Heusler InAg₂Li by DFT (LDA) -> volume 16.6 Å³ per atom [expt.: volume = 17.72 Å³/atom (diffraction)]
monoclinic Nb₂TaP₃ (No. 8) by DFT-PBE (remark: doubtful) -> shear modulus (Hill average) 109.7 GPa, Young's modulus (Hill average) 276.9 GPa, Poisson's ratio (Hill average) 0.262, longitudinal speed of sound in a polycrystal 6.534 km/s, transverse speed of sound in a polycrystal 3.711 km/s, elastic Debye temperature 487.8 K